At the DFT-r2SCAN level, Zr2IrAl (P21/m) shows an electric field gradient (EFG) Vzz at aluminum nuclei of 3.19 ×10²¹ V/m², a ηQ(Al) of 0.06, an abs(CQ) for Al of 11.3 MHz and a highest zero-field quadrupole resonance frequency of the Al nuclei of 3.40 MHz.
According to DFT-r2SCAN, Co2NiInC (P4/mmm) has a ⟨V_Bader⟩(Co) of 10.8 Å3, a ⟨V_Bader⟩(Ni) of 10.9 Å3, a ⟨V_Bader⟩(In) of 15.4 Å3 and a ⟨V_Bader⟩(C) of 8.5 Å3.
According to DFT-HSE06, BaLa3Ni2O8 (Amm2) has a maximum absolute local magnetic moment on Ni (atomic-sphere integration) of 1.60 μ_B and a maximum absolute local magnetic moment on O (atomic-sphere integration) of 0.10 μ_B.
At the DFT-r2SCAN level, Sr4SnO6 (R-3c) shows an elastic constant C11 of 152 GPa, an elastic constant C12 of 66.1 GPa, an elastic constant C13 of 54.6 GPa, an elastic constant C33 of 235 GPa, an elastic constant C44 of 53.5 GPa and an elastic constant C14 of 5.7 GPa.
At the DFT-r2SCAN level, PbAm2O2 (I4/mmm) shows a modulus of the Pb atomic spin moment with SO coupling of 0.18 μ_B, a modulus of the Am atomic spin moment with SO coupling of 5.25 μ_B and a total ms (with SOC) of 11.61 μB per formula unit.
At the r²SCAN+rVV10 level, C12H16FeN2O8 (P-1) shows an average volume per atom of 8.5 Å³/atom. Experimentally, it has a volume of 9.07 Å³/atom (293 K, diffraction).
According to DFT-r2SCAN, La2RuZn (Amm2) has a per-atom electron population of the occupied La(5d) states of 2.3, a DOS-weighted average of E − EF over occupied La 5d states of -1.72 eV, a per-atom electron population of the occupied La(4f) states of 0.2, a DOS-weighted average of E − EF over occupied La 4f states of -1.35 eV, a per-atom electron population of the occupied Ru(4d) states of 7.5 and a DOS-weighted average of E − EF over occupied Ru 4d states of -1.67 eV.
At the DFT-r2SCAN level, SmIr2Si2 (P4/nmm) shows a D(EF) of 0.46 per eV per atom.
According to DFT-r2SCAN, Hf4InC2Te (P-6m2) has a DOS-weighted average of E − EF over occupied C 2p states of -3.76 eV, a per-atom electron population of the occupied Te(5s) states of 1.6, a DOS-weighted average of E − EF over occupied Te 5s states of -12.83 eV, a per-atom electron population of the occupied Te(5p) states of 4.3 and a DOS-weighted average of E − EF over occupied Te 5p states of -4.49 eV.
At the DFT-r2SCAN level, Am6TeO12 (R-3) shows a saturation magnetization of 1.48 T.
At the r²SCAN+rVV10 level, C4H6N10 (P21/c) shows an elastic constant C46 of 17.2 GPa.
According to r²SCAN+U, Sr2MnZrO6 (Fm-3m) has a mean Bader charge on strontium atoms of 1.63 e, a mean Bader charge on manganese atoms of 2.05 e, a mean Bader charge on zirconium atoms of 2.60 e and a mean Bader charge on oxygen atoms of -1.32 e.
At the DFT-r2SCAN level, Zr3Ir2PdZnGa2 (Amm2) (remark: metallic, and in good metals electrons carry most of the heat) shows a B/G of 2.73, a longitudinal wave velocity of 4.82 km/s, a transverse elastic wave velocity vt of 2.39 km/s, an average speed of sound of 2.68 km/s, a ΘD of 310 K and a κL,min of 0.80 W m-1 K-1.
At the DFT-r2SCAN level, CsCaPO4 (P21/m) shows an electric field gradient (EFG) Vzz at cesium nuclei of 8.93 ×10²¹ V/m², a ηQ(Cs) of 0.76, an abs(CQ) for Cs of 0.741 MHz, a highest zero-field quadrupole resonance frequency of the Cs nuclei of 0.149 MHz, an electric field gradient (EFG) Vzz at calcium nuclei of 1.66 ×10²¹ V/m² and a ηQ(Ca) of 0.60.
According to r²SCAN+rVV10, K4SnBr6 (R-3c) has an energy separation between the two highest valence bands of 0.00 eV.
At the r²SCAN+rVV10 level, BaHfS3 (C2/m) shows an average volume per atom of 25.2 Å³/atom.
At the r²SCAN+U level, Cs2RbVF6 (R-3m) shows an electron DOS mass mde of 16 mₑ, an effective density of states in the conduction band at 300 K of 1.6e+21 cm^-3, a gap to the next-higher conduction band in the same spin channel of 2.14 eV, a separation between Ec↑ and Ec↓ of 1.22 eV, a hole density-of-states effective mass of 27 mₑ and a valence band effective density of states Nv at 300 K of 3.6e+21 cm^-3.
At the DFT-r2SCAN level, Pt2B (Pnma) shows an E_form of -0.22 eV atom⁻¹.
According to DFT-r2SCAN, ZrWMo (Imma) has an interband part of Im ε(ω) at a photon energy of 0.5 eV of 28, an interband part of Im ε(ω) at a photon energy of 0.75 eV of 27, an interband part of Im ε(ω) at a photon energy of 1 eV of 31, an interband part of Im ε(ω) at a photon energy of 1.25 eV of 40, an interband part of Im ε(ω) at a photon energy of 1.5 eV of 40 and an interband part of Im ε(ω) at a photon energy of 2 eV of 36.
At the DFT-r2SCAN level, BaBi2B4O10 (P21/c) shows a shear modulus of 47.9 GPa, a Young's modulus of 121 GPa, a lateral contraction ratio ν of 0.26, a ρ of 6.37 g/cm³, a bulk modulus B of 75.9 GPa and a universal anisotropy index A^U of 1.1.
At the DFT-r2SCAN level, Sc4Ru3Rh (I4/mmm) shows an elastic constant C11 of 229 GPa, an elastic constant C12 of 135 GPa, an elastic constant C13 of 91.2 GPa, an elastic constant C33 of 272 GPa, an elastic constant C44 of 48.0 GPa and an elastic constant C66 of 91.1 GPa.
According to DFT-r2SCAN, Mn2RuGe (F-43m) (remark: elastically unstable) has an elastic constant C11 of 138 GPa, an elastic constant C12 of 154 GPa and an elastic constant C44 of 114 GPa.
According to DFT-HSE06, SbP2 (C2/m) has a calculated fundamental gap including spin–orbit effects of 0.00 eV.
At the DFT-r2SCAN level, WNi6Pt2 (P-1) shows a mean Bader charge on tungsten atoms of 1.04 e, a mean Bader charge on nickel atoms of 0.05 e and a mean Bader charge on platinum atoms of -0.66 e.
According to DFT-r2SCAN, Au4SnSb (F-43m) has a D(EF) of 0.29 per eV per atom.
At the DFT-r2SCAN level, LaAg2Al4 (Cmmm) shows an unscreened Drude ħω_p of 5.45 eV, a lowest of the three principal unscreened plasma energies of 3.33 eV, an energy of the lowest-lying plasmon of 12.63 eV, a plasmonic FOM (−Re ε/Im ε) at 633 nm of 0.49, a solar absorptance αs (opaque) of 29 % and a fraction of daylight transmitted by a 10-nm-thick film of 21 %.
At the DFT-r2SCAN level, IrS2Br (R-3m) shows an E_hull of 74 meV/atom, a crystal binding energy relative to isolated atoms of 3.93 eV atom⁻¹, a ρ of 6.77 g/cm³ and a heat of formation with spin-orbit effects included of -0.344 eV atom⁻¹.
At the r²SCAN shifted to the HSE06 gap level, Rb3(CO3)F (R-3c) shows a direct absorption onset at α = 1 μm⁻¹ of 6.93 eV, a calculated absorption onset relative to the band gap of 1.54 eV, a direct absorption onset at α = 10 μm⁻¹ of 8.23 eV, an α_dir(589 nm) of 0.00 per μm and a maximum theoretical PV efficiency for a 0.5-micrometer-thick absorber (direct absorption only) of 0.0 %.
At the r²SCAN+U level, Ba2CaCuNi2F14 (C2/c) shows a total magnetic moment per atom of 0.00 μ_B/atom.
At the DFT-r2SCAN level, TaWCr2 (Fm-3m) shows an interband part of Im ε(ω) at a photon energy of 3 eV of 27 and an interband part of Im ε(ω) at a photon energy of 5 eV of 16.
According to DFT-r2SCAN, K2NaAgF6 (Fm-3m) has an average on-site plus induced spin moment μs per Ag of 2 μ_B.
According to DFT-r2SCAN, SrAg5 (P6/mmm) has a Sr 4d partial density of states at the Fermi level per eV per Sr atom of 0.56 and an Ag 4d partial density of states at the Fermi level per eV per Ag atom of 0.049.